First-principles data

[PET-OMat-S (machine-learned potential)] tetragonal Au2 In3 Sn1 (#115): bulk modulus = 45 GPa
[GGA-PBEsol] tetragonal Co1 Pd5 (#123) (remark: not the ground state): bulk modulus = 207 GPa
[MACE-MPA-0 (machine-learned potential)] rhombohedral Bi2 In5 P1 Sb2 (#160): bulk modulus = 40 GPa
[MACE-MPA-0 (machine-learned potential)] rhombohedral Al2 B1 In1 Sb4 (#160): bulk modulus = 52 GPa
[r²SCAN] Pb3CdSnTe5 (R3m): bulk modulus = 45 GPa
[PET-OMAD-S (machine-learned potential)] monoclinic C1 Ge5 Si1 Sn1 (#8): bulk modulus = 78 GPa
[GGA-PBEsol] NbGe2 (I4/mmm): bulk modulus = 155 GPa
[PET-OMat-S (machine-learned potential)] cubic Ca4 Pd1 (#221): bulk modulus = 25 GPa
[MACE-MPA-0 (machine-learned potential)] orthorhombic Ca2 Co1 In4 Ni1 (#38): bulk modulus = 51 GPa
[GGA-PBEsol] tetragonal magnesium indium telluride (#111): bulk modulus = 27 GPa
[rVV10] trigonal S4 Te2 Zr3 (#164): bulk modulus = 34 GPa
[GGA-PBEsol] HfZrSi2 (Amm2): bulk modulus = 156 GPa
[PET-MAD-S 1.6 (machine-learned potential)] SrThI6 (R-3): bulk modulus = 9 GPa
[r²SCAN] triclinic ordered SrAl2Te2.5Se1.5 (#1): bulk modulus = 28 GPa
[PET-OMAD-S (machine-learned potential)] rhombohedral BaTiO3 (R3m): bulk modulus = 115 GPa; vs experiment: bulk modulus = 124 GPa (rhombohedral perovskite, 175 K, high-pressure neutron powder diffraction)
[PET-OMAD-S (machine-learned potential)] tetragonal Ba1 Mg1 Si3 (#119) (remark: doubtful: it relaxed to a cell whose proportions differ from the given one's by over 8%): bulk modulus = 53 GPa